First-principles data

crystal & space group & case & functional & result & measured \\
\hline
MoGeSi & Cmcm & +2% biaxial strain in the (010) plane & PBE & first-shell Mo bond distance (max.) 2.729 Å; lattice strain perpendicular to the (010) planes -0.758 % & - \\
defect stannite ZnIn2Se4 & I-42m & - & PBE & volume 28.4 Å³/atom & ZnIn2Se4 (I-4): volume 26.60 Å³/atom (diffraction) \\